1. orthorhombic CoIr2Mo (space group Cmcm, no. 63), -0.75% (001) biaxial strain: SG4 volume 13.1 Å³/atom
2. tetragonal pentaerythritol (C5H12O4), P = 2 GPa: HSE06+D3 volume 6.8 Å³/atom; vs measured: C5H12O4 (I-4) at ambient pressure: volume 7.49 Å³/atom (15 K, diffraction)
3. NaCaIrH6 (space group P4/nmm), +1.6% biaxial strain in the (001) plane: r2SCAN meta-GGA volume 10.8 Å³/atom
4. BaCaTi2O6 (space group Pmm2), +2.4% biaxial strain in the (100) plane: HSE06 hybrid DFT volume 12.6 Å³/atom
5. tetragonal InPtSi (space group P4/nmm, no. 129), uniaxially strained by -0.75% along [110]: r2SCAN meta-GGA volume 18.6 Å³/atom
6. Sc3GaAl4N8 (space group Cm), +2% biaxial strain in the (010) plane: HSE06 hybrid DFT volume 12.2 Å³/atom
7. hexagonal InPdLa (space group P-6m2, no. 187): AM05 volume 24.0 Å³/atom
8. rhombohedral SnBiPS6 (space group R3, no. 146), -1.5% (0001) biaxial strain: r²SCAN+D3(BJ) volume 21.6 Å³/atom
9. monoclinic MoWNbSe6 (space group Cm, no. 8), P = 1 GPa: rVV10 volume 21.2 Å³/atom
10. Mg2Hg2ZnTe5 (space group I-4m2), +1% biaxial strain in the (001) plane: SevenNet-l3i5 (machine-learned potential) volume 34.8 Å³/atom
11. HfMoO5 (space group Amm2), at 2 GPa: DFT (PBEsol) volume 13.7 Å³/atom
12. RhPdNi2Si2 (space group P4mm): r2SCAN meta-GGA volume 12.3 Å³/atom
13. orthorhombic AgInTe2 (silver indium telluride) (space group Pna21, no. 33): DFT (PBEsol) volume 33.0 Å³/atom; vs measured: AgInTe2 (I-42d): volume 33.02 Å³/atom (diffraction)
14. monoclinic Cr2Y2C3 (space group C2/m, no. 12): MS-B86bl volume 13.5 Å³/atom
15. triclinic Sb2S7 (space group P-1, no. 2), -3% (001) biaxial strain: PET-MAD-S 1.6+D3(BJ) (machine-learned potential) volume 24.9 Å³/atom
16. Ti3Cr2C2N3 (space group I4mm): r2SCAN meta-GGA volume 9.5 Å³/atom
17. Rh2O3(II)-type ferric oxide (space group Pbcn, no. 60), -0.75% (100) biaxial strain: rigid-ion Morse (force field) volume 9.1 Å³/atom; vs measured: unstrained Fe2O3 (R-3c): volume 10.09 Å³/atom (diffraction)
18. tetragonal AgZrMg (space group P4/nmm, no. 129): HSE06 hybrid DFT volume 20.7 Å³/atom
19. monoclinic Ga3AlTe3Se (space group Cm, no. 8), +0.5% (001) biaxial strain: r²SCAN+D3(BJ) volume 29.2 Å³/atom
20. hexagonal Hg3S2Se (space group P63mc, no. 186): Stillinger-Weber (force field) volume 26.1 Å³/atom
21. cubic Nb4NaK3O12 (space group Im-3m, no. 229): HSE06 hybrid DFT volume 12.5 Å³/atom
22. tetragonal Sn2Ag3Sb (space group P4/mmm, no. 123): DFT (PBEsol) volume 21.2 Å³/atom
23. tetragonal FeMn4Ta5 (space group P4/mmm, no. 123): HSE06 hybrid DFT volume 14.2 Å³/atom
24. MnPtCoSn (space group F-43m), at 4 GPa: PET-OMat-S (machine-learned potential) volume 15.1 Å³/atom
25. DyHO2 (space group P21/m): MACE-MPA-0 (machine-learned potential) volume 11.3 Å³/atom
26. Ti3NP (space group I4/mcm): DFT (PBEsol) volume 12.7 Å³/atom
27. Ag (silver), -1.5% (111) biaxial strain: MACE-MPA-0 (machine-learned potential) volume 17.7 Å³/atom; vs measured: unstrained Ag (Fm-3m): volume 17.06 Å³/atom (diffraction)
28. tetragonal CoIrHf6 (space group I4/mmm, no. 139): DFT (PBEsol) volume 18.6 Å³/atom
29. monoclinic Se (selenium) (space group C2/m, no. 12): rev-vdW-DF2 volume 22.8 Å³/atom; vs measured: Se (P21/c): volume 30.13 Å³/atom (diffraction)
30. Sr2RhCoSi2 (space group P-4m2), +2.4% biaxial strain in the (001) plane: PET-OMat-S (machine-learned potential) volume 24.0 Å³/atom
31. rhombohedral Al6GaSb4As3 (space group R3m, no. 160), -1.5% (0001) biaxial strain: HSE06 hybrid DFT volume 25.9 Å³/atom
32. tetragonal GeSi3 (space group P-4m2, no. 115): MACE-MPA-0 (machine-learned potential) volume 21.1 Å³/atom